Q: What does HSE give for ordered Zr0.5Ti0.5N (space group P-3m1)?
A: The theoretical bandgap is 0.00 eV.

Q: What does r²SCAN give for Se substituting for S in cubic TiS2 (space group Fd-3m) (3.12% Se)?
A: The lattice constant a is 9.822 Å, the mean dopant-site bond length (CN = 3) is 2.556 Å and the per-atom volume change ΔV/V0 is 0.279 %.

Task: estimate the PET-OMAD-S (machine-learned potential) result for a neutral missing selenium atom in a sheet of SbSe2 (48-atom cell, Se-rich).
Answer: formation enthalpy 0.20 eV

Q: What does r²SCAN give for Ag2GaGeInO6 (space group C2)?
A: The average distance between In and its 6 nearest neighbours is 2.164 Å and the average distance between Ga and its 6 nearest neighbours is 2.016 Å.

Task: estimate the rVV10 result for As substituting for Se in Zn4SeTe3 (space group P-43m) (1 in 4).
Answer: theoretical largest energy gap near the Fermi level 0.831 eV and theoretical gap between the highest occupied and lowest unoccupied levels 0.000 eV

Task: estimate the HSE result for the (100) surface plane of B4Sc (space group P4/mbm) (3.5 Å film) (remark: doubtful).
Answer: theoretical minimum direct energy gap 0.469 eV

Q: What does HSE give for a neutral missing tin atom (site 2 of 2) in AuK3Sn4 (space group Pmmn) (32-atom cell) (remark: doubtful)?
A: The net spin magnetization integrated over the cell is 0.000 μB.

Task: estimate the HSEsol+SOC result for the (11-20) surface plane of Cl6InLi2Rb (space group R-3) (6.4 Å film).
Answer: ionization potential (IP) 8.09 eV

Experimentally, Ga2Te5 (I4/m) has a smallest direct gap of 1.36 eV (film, optical absorption corrected for scattering).
Task: estimate the HSE result for Hf substituting for Ga in Ga2Te5 (space group I4/m) (1 in 8).
Answer: theoretical largest energy gap near the Fermi level 1.481 eV and theoretical gap between the highest occupied and lowest unoccupied levels 0.000 eV

Task: estimate the HSE result for gallium on the scandium site in O12Sc6Te (space group R-3) (1 in 12).
Answer: substitution energy 5.09 eV

Q: What does HSE give for Te substituting for S (5-fold site) in Sc3S4 (space group P-1) (1 in 16)?
A: The substitution energy is 1.86 eV.

Task: estimate the HSE result for tin on the indium site in BiIn (space group P-6m2) (1 in 18) (remark: doubtful).
Answer: substitution energy 0.09 eV

Q: What does r²SCAN give for sodium on the lead site (next to 6 Se) in ordered PbSe0.4Te0.6 (space group C2/m) (1 in 15)?
A: The lattice constant a is 7.791 Å, the lattice parameter b is 4.490 Å, the c lattice constant is 18.60 Å, the mean dopant-site bond length (CN = 6) is 3.122 Å and the per-atom volume change ΔV/V0 is -1.248 %.

Task: estimate the GGA-PBEsol result for a neutral Pd interstitial in CaPd4Al6 (space group P-6m2) (33-atom cell).
Answer: electronic density of states near the Fermi level (within about 0.4 eV) 0.337 states/eV per atom

Task: estimate the GGA-PBEsol result for a neutral missing aluminum atom in AlNbPd5 (space group P4/mmm) (28-atom cell, from the pure elements).
Answer: formation enthalpy 2.65 eV

Q: What does GGA-PBEsol give for a (110)-oriented slab of Au8Cu2Mn (about 8 Å thick (on the ordered crystal's own axes), with Hg for the outermost Au) (remark: doubtful)?
A: The DOS spin polarization near EF is 0.07 %.

Task: estimate the SCAN result for a neutral missing sulfur atom (next to 3 W) in NbS4Se4W3 (space group P-6m2) (36-atom cell).
Answer: electronic density of states near the Fermi level (within about 0.4 eV) 0.269 states/eV per atom

Task: estimate the rMS-RPBEl result for Ni2PdSc3 (space group P4/mmm) (remark: doubtful: it includes the strain energy of another functional's geometry).
Answer: E_form -0.62 eV/atom

Q: What does GGA-PBEsol give for F6Mn2Sn (space group P-31m)?
A: The minimum optical phonon frequency ω_min at the Γ point (imaginary modes negative) is 71.53 1/cm.

Q: What does HISS give for the (100) surface plane of Cl3FRb2V (space group Immm) (4.2 Å film) (remark: not the ground state)?
A: The largest single-site spin moment (m_max) is 2.324 μB.

Q: What does r²SCAN give for molybdenum on the vanadium site in D022 Pd3V (space group I4/mmm) (1 in 8)?
A: The electronic density of states near the Fermi level (within about 0.4 eV) is 0.843 states/eV per atom, the DOS spin polarization near EF is 36.07 % and the largest single-site spin moment (m_max) is 1.644 μB.

Q: What does HSE give for the (110) surface plane of O4SnZn2 (space group Cmmm) (14.4 Å film)?
A: The theoretical bandgap is 2.91 eV.

Q: What does HSE give for Nb substituting for Ge (site 2 of 2) in Ge3N4 (space group P31c) (1 in 12)?
A: The theoretical largest energy gap near the Fermi level is 2.199 eV, the theoretical gap between the highest occupied and lowest unoccupied levels is 1.028 eV, the net spin magnetization integrated over the cell is 1 μB and the largest single-site spin moment (m_max) is 0.490 μB.

Q: What does HSE give for NiCuSn6 (space group R-3) (remark: doubtful: it includes the strain energy of another functional's geometry)?
A: The E_form is 0.06 eV/atom.

Task: estimate the MS2 result for the (101) surface plane of tetragonal BFe2 (6.4 Å film) (remark: doubtful: it includes the strain energy of another functional's geometry).
Answer: surface energy σ 2.78 J/m²

Task: estimate the HSE result for a neutral antimony antisite on the bismuth site in BiSbSrZn (space group C2/m) (32-atom cell, from the pure elements) (remark: doubtful: it includes the strain energy of another functional's geometry).
Answer: formation enthalpy -0.15 eV

Q: What does r²SCAN give for a neutral Au vacancy (site 2 of 2) in CrAu3 (space group I4/mmm) (32-atom cell)?
A: The electronic density of states near the Fermi level (within about 0.4 eV) is 0.285 states/eV per atom, the net spin magnetization integrated over the cell is 0.000 μB and the largest single-site spin moment (m_max) is 3.936 μB.

Task: estimate the HSE result for platinum on the gold site in AuO4P (space group C2/c) (1 in 6).
Answer: lattice constant a 7.694 Å, lattice parameter b 6.001 Å, c lattice constant 7.740 Å, mean dopant-site bond length (CN = 4) 1.950 Å and per-atom volume change ΔV/V0 0.273 %

Task: estimate the mBEEF result for TiZnZr4 (space group Cmmm).
Answer: theoretical bandgap 0.00 eV

Task: estimate the HSE result for the (110) surface plane of AgRh2Si (space group P4/mmm) (8.1 Å film).
Answer: electronic density of states near the Fermi level (within about 0.2 eV) 0.439 states/eV per atom

Task: estimate the GGA-PBEsol result for Al2GeTe (space group I-42d).
Answer: mean atomic volume 26.6 Å³ per atom

Q: What does v2-sregTM give for S5SeSr6 (space group C2/m) (remark: doubtful)?
A: The electron effective mass m* is 0.41 m0.